Benchmark for Hg3Te2Br2 (I213)

### Volume
| source | value | notes |
|---|---|---|
| HSE06+D3 | 30.56 Å³/atom | calculated |
| r2SCAN+rVV10 | 31.34 Å³/atom | calculated |
| r2SCAN+D4 | 32.02 Å³/atom | calculated |
| r2SCAN+D3 | 31.7 Å³/atom | calculated |
| r2SCAN | 32.88 Å³/atom | calculated |
| PBE | 34.86 Å³/atom | calculated |
| experiment | 31.01 Å³/atom | diffraction |